Simulation summary

formula & space group & system & theory & remark & result & expt. \\
\hline
Al2B2SbAs3 & Cm, monoclinic & - & r2SCAN & - & lowest optical phonon at the zone centre (negative if imaginary) 39.83 cm⁻¹ & - \\
Cs2ZrCl4Br2 & C2/m, monoclinic & - & vdW-DF2 & - & energy of formation -2.2 eV/atom & - \\
half-Heusler LiZnAs & - & at 3 gigapascals & B1WC & - & calculated band gap 1.7 eV & LiZnAs (F-43m) at ambient pressure: band gap 1.51 eV (300 K, optical absorption edge) \\
Pd2Sn3 & P-3m1, trigonal & fixed Pd2Ga3 cell & MACE-MPA-0 (machine-learned potential) & without LO-TO splitting & top optical phonon 281 cm-1 & - \\